First-principles data

[PET-MAD-S 1.6+D3(BJ) (machine-learned potential)] Ga3AlB2N6 (Cm): frequency of the lowest Γ-point optical mode (negative values denote imaginary frequencies) = -72.16 1/cm
[PET-MAD-S 1.6 (machine-learned potential)] Au₂PdIn (P4/mmm), -2% biaxial strain in the (001) plane (remark: without LO-TO splitting): highest optical phonon frequency at Γ = 168 1/cm
[PET-OMat-S (machine-learned potential)] InGa3Sb3As (P3m1): atomic volume = 30 A^3/atom
[r2SCAN+rVV10] cubic ceria: single-crystal elastic constant C44 = 59.33 GPa, ν_VRH = 0.319, longitudinal wave velocity of the polycrystalline aggregate = 6.522 km/s, shear sound speed (polycrystalline) = 3.363 km/s, Debye temperature Θ_D from the average sound velocity = 473.4 K [measured: C44 60 GPa (fluorite, single crystal, 298 K), Poisson's ratio 0.3 (fluorite, 298 K), longitudinal speed of sound 6.357 km/s (cubic fluorite, ceramic, ultrasonic time of flight in Paris-Edinburgh press), transverse speed of sound 3.39 km/s (cubic fluorite, ceramic, ultrasonic time of flight in Paris-Edinburgh press), Debye temperature 455 K (polycrystal, calorimetric, T^3 term of the heat capacity below 10 K)]
[HSE06@PBE] ZnSn3O4 (P4mm), at 0.5 GPa: calculated band gap = 1.6 eV
[PET-OMat-S (machine-learned potential)] MnPtNi₂ (Pmmm), -1% uniaxial strain along [001]: atomic volume = 13 A^3/atom
[PBEsol] SnTa₂CGe₂ (I4̄m2): atomic volume = 21 A^3/atom
[PBE] gallium(II) sulfide (R3m), +2.4% uniaxial strain along [0001]: electron effective mass m* = 0.46 m_e